Simulation summary

| compound | symmetry | system | method | remark | result | experiment |
|---|---|---|---|---|---|---|
| Cs2TeI6 | Fm-3m | (111) surface, 13.4 Å film | SCAN | - | computed bandgap energy 1.74 eV | bulk Cs2TeI6 (Fm-3m): optical gap = 1.59 eV (approximate, UV-visible diffuse reflectance) |
| Co2NiSi6 | P-3m1 | (11-20) facet, film 5.6 angstroms in thickness | LDA | doubtful: it includes the strain energy of another functional's geometry | surface energy per unit area 2.02 J/m2 | - |
| Li7Sn2 | Cmmm | (100) surface, 9.7 Å film | r2SCAN | - | density of states N(E) averaged over approximately EF ± 0.2 eV 0.183 states/eV per atom | - |
| Ti3Ta2Si3 | Ama2 | Sb-for-Si substitution (site 3 of 3), on 1 of 12 sublattice sites | r2SCAN | - | density of states N(E) averaged over approximately EF ± 0.4 eV 0.701 states/eV per atom | - |
| GaAlPSb | R3m | - | PBEsol | doubtful: it includes the strain energy of another functional's geometry | formation energy per atom -0.25 eV per atom | - |
| r-BN | R3m | sheet, 1 layer | rev-vdW-DF2 | - | computed bandgap energy 4.40 eV | BN (R3m): optical gap = 6.15 eV (film, 1 layer, 4 K, deep-UV reflectance contrast) |
| VSiC2 | P3m1 | neutral Si vacancy (site 2 of 2), 32-atom supercell, referenced to the pure elements | PBEsol | - | energy of formation 5.92 eV | - |
| Cs2HgS2 | Pbam | - | PET-MAD-S 1.6 (machine-learned potential) | - | volume 37.4 A^3/atom | - |
| YAuSn | P6_3mc | Cd-for-Au substitution, 16.7% Cd doping | r2SCAN | - | lattice parameter along the a axis 4.712 Å; c lattice constant 7.426 Å; average distance from the dopant site to its 7 nearest neighbors 3.000 Å; per-atom volume change ΔV/V0 1.038 % | - |
| InN | - | (110) slab, roughly 11 Å in thickness, outermost In sites occupied by Sc | LAK | - | electron affinity χ 2.76 eV | - |
| TaNbAsP | Imm2 | (010) facet, film 5.1 angstroms in thickness | PBEsol | - | average nearest-neighbor distance ⟨dNN⟩ 2.487 Å; film thickness (nucleus to nucleus) 3.566 Å; shortest interatomic distance 2.435 Å | - |
| ZnSnSb2 | R3m | - | PBEsol | - | computed bandgap energy 0.00 eV | ZnSnSb2 (chalcopyrite, I-42d): band gap = 0.4 eV |
| KCdSb | P4/nmm | - | r2SCAN | - | computed gap between the highest occupied and lowest unoccupied levels 0.021 eV | - |
| InSb | - | (110) film, about 9 Å thick, with As for the outermost Sb | HSE06 | - | electron affinity χ 4.00 eV | - |
| YNbO4 | P2/c | (001) facet, film 7.9 angstroms in thickness | PBEsol | - | surface energy per unit area 0.99 J/m2 | - |
| orthorhombic perovskite CaTiO3 | - | (001) facet, film 10.7 angstroms in thickness | rigid-ion Morse (force field) | - | surface energy per unit area 1.67 J/m2 | - |